Computed values

At the r²SCAN+U level, Co1 Cu2 O6 Te1 (space group I212121, no. 24) shows a largest atomic moment of 2.59 μB, a magnetisation of 0.00 T and a lead of parallel spins over the best other order of -9 meV per magnetic atom.
At the r2SCAN level, LaMn2Ge2 (space group I4/mmm) shows a largest atomic moment of 3.72 μB, a magnetisation of 0.00 T, a size of the spin polarisation at Fermi level of 0.00 % and a lead of parallel spins over the best other order of -113 meV per magnetic atom. Measurements on LaMn2Ge2 (I4/mmm) find an ordered moment of 3 μB (for Mn, 2 K, neutron diffraction) and a saturation moment per atom of 0.6 μB (ThCr2Si2 type, powder, 4.2 K, at 20 kOe, Faraday method).
According to r2SCAN, Eu3 In1 O1 (space group Pm-3m, no. 221) (remark: the magnetic order is undecided) has a largest atomic moment of 6.67 μB, a magnetisation of 0.00 T, a size of the spin polarisation at Fermi level of 0.00 % and a lead of parallel spins over the best other order of -1 meV per magnetic atom.
According to r2SCAN, antiperovskite Fe3PdN has a largest atomic moment of 2.70 μB, a magnetisation of 1.80 T, a size of the spin polarisation at Fermi level of 80 % and a lead of parallel spins over the best other order of 115 meV per magnetic atom.
At the r²SCAN+U level, Ba4 Cu4 Mn1 Nd4 O22 Ti3 (space group P4mm, no. 99) (remark: 4f moments left out; the magnetic order is undecided) shows a largest atomic moment of 2.52 μB, a magnetisation of 0.07 T and a lead of parallel spins over the best other order of -138 meV per magnetic atom.
At the HSE06 level, Al6 B4 Cu2 O17 (space group Cm, no. 8) shows a largest atomic moment of 0.76 μB, a magnetisation of 0.00 T and a lead of parallel spins over the best other order of -2 meV per magnetic atom.
At the r²SCAN+U level, O9 V3 Zr1 (space group Cc, no. 9) (remark: the magnetic order is undecided) shows a largest atomic moment of 0.58 μB, a magnetisation of 0.05 T and a lead of parallel spins over the best other order of 0.3 meV per magnetic atom.
According to r2SCAN, Ca1 H8 La3 (space group Pm-3m, no. 221) (remark: the magnetic order is undecided) has a largest atomic moment of 0.04 μB, a magnetisation of 0.06 T and a size of the spin polarisation at Fermi level of 22 %.
According to r²SCAN+U+rVV10, Cu3 O4 Si1 (space group I-42m, no. 121) has a largest atomic moment of 0.55 μB, a magnetisation of 0.00 T and a lead of parallel spins over the best other order of -4 meV per magnetic atom.
At the r2SCAN level, Ga1 Gd1 Zn1 (space group P63/mmc, no. 194) shows a largest atomic moment of 7.20 μB, a magnetisation of 1.41 T, a size of the spin polarisation at Fermi level of 1 % and a lead of parallel spins over the best other order of 11 meV per magnetic atom.
According to r²SCAN+U, Fe2 K3 Na1 O8 (space group P-3m1, no. 164) has a largest atomic moment of 1.41 μB, a magnetisation of 0.00 T and a lead of parallel spins over the best other order of -2 meV per magnetic atom.
According to r2SCAN, GaCr5Se8 (space group F-43m) has a largest atomic moment of 3.55 μB, a magnetisation of 0.66 T, a size of the spin polarisation at Fermi level of 67 % and a lead of parallel spins over the best other order of 32 meV per magnetic atom.